Formula, Space group, Method, Remark, Formation energy [eV per atom], measured
FeB-type TiSi, Pnma, HSE06, doubtful: it includes the strain energy of another functional's geometry, -0.83, formation enthalpy = -143 kJ/mol (mass spectrometry)